First-principles data

1. Hf2TiO6 (Immm, orthorhombic), 8 GPa: r2SCAN0 calculated bandgap 4.41 eV
2. SnSi5 (P2_1/m, monoclinic), -2% biaxial strain parallel to (001): HSE03 calculated bandgap 0.31 eV
3. rhombohedral BTO, uniaxial ε_[0001] = +2%, ε_⊥ = 0: GW (G₀W₀@LDA) calculated bandgap 4.55 eV [lab value: BaTiO3 (P4mm): band gap = 3.3 eV (n-type)]
4. TiTaO4 (I41md): r2SCAN calculated bandgap 0.00 eV
5. orthorhombic perovskite rubidium niobate, -4.5% biaxial strain parallel to (001): GW (G₀W₀@PBE) calculated bandgap 3.68 eV
6. Cd2ZnTe3 (P3m1), -1.2% biaxial strain in the (0001) plane: LDA calculated bandgap 0.34 eV
7. NaGe3P3 (Pmc2_1, orthorhombic): PBEsol calculated bandgap 1.04 eV [lab value: optical gap = 2.06 eV (at an unstated temperature, by diffuse reflectance)]
8. SnSeS, sheet, +3% biaxial strain in its plane: LDA calculated bandgap 0.90 eV
9. SrSnO2 (P21/m): HSE06@PBE calculated bandgap 2.60 eV
10. B6N3AsP2 (P31m, trigonal): PBE calculated bandgap 0.30 eV
11. Ba2TiSnO6 (P4/mmm, tetragonal), +4.5% biaxial strain parallel to (001): HSE06 calculated bandgap 2.53 eV
12. Sn2SSe3 (P3m1, trigonal): HSE06@PBE calculated bandgap 1.14 eV